Computed values

BEEF-vdW predicts that the (010) ZnBi2O4 surface [#12] (8.5 Å thick film) has a valence band maximum below the vacuum level of 5.43 eV.
HSE06 predicts that Zn_Be in wurtzite beryllia [#186] (1 out of 36) has a substitution energy E_sub of 3.87 eV.
Experimentally, BaAl2Ge2 (I4/mmm) has a volume of 23.56 Å³/atom (diffraction). MACE-MPA-0 (machine-learned potential) gives BaAl2Ge2 [#139] (remark: doubtful: it relaxed to a cell whose proportions differ from the given one's by over 8%) an average volume per atom of 24.2 A^3/atom.
HISS gives an isolated sheet of CuC3NH4I [#2] (2-layer-thick film) a computed bandgap of 2.39 eV.
PET-OMat-S (machine-learned potential) predicts that C_Ge (site 2 of 3) in Sn3Si4Ge7 [#146] (1 out of 14) has a substitution energy E_sub of 1.99 eV.
MGGAC gives MgLaPt2Al2 [#164] a DOS within ~0.2 eV of E_F of 0.541 states/eV per atom.
r2SCAN+D3(BJ)+SOC predicts that WMoGeSi3 [#63] has an enthalpy of formation of -0.32 eV atom⁻¹.
PBEsol predicts that Mg3Sc2Ru [P4/mmm] has a DOS within ~0.4 eV of E_F of 0.463 states/eV per atom.
HSE06 predicts that Ti_Nb^0 (site 2 of 3) in Ti4Nb3 [#11] (28-atom supercell) has a DOS within ~0.4 eV of E_F of 1.105 states/eV per atom.
PBEsol gives V_Zr^0 in ZrTiFe2 [#123] (32-atom supercell) (remark: doubtful: the average over energy may be far from the value at the Fermi level itself, and can even change the other way) a DOS within ~0.4 eV of E_F of 0.722 states/eV per atom.
r2SCAN+SOC gives V_W^0 in Ti4WIn3 [#123] (32-atom supercell) a DOS within ~0.4 eV of E_F of 0.772 states/eV per atom.
PBEsol predicts that a neutral Sn-on-Pb antisite (site 1 of 2) in SnPbS2 [Pmmm] (24-atom cell) has a computed electronic gap between occupied and empty levels of 0.000 eV.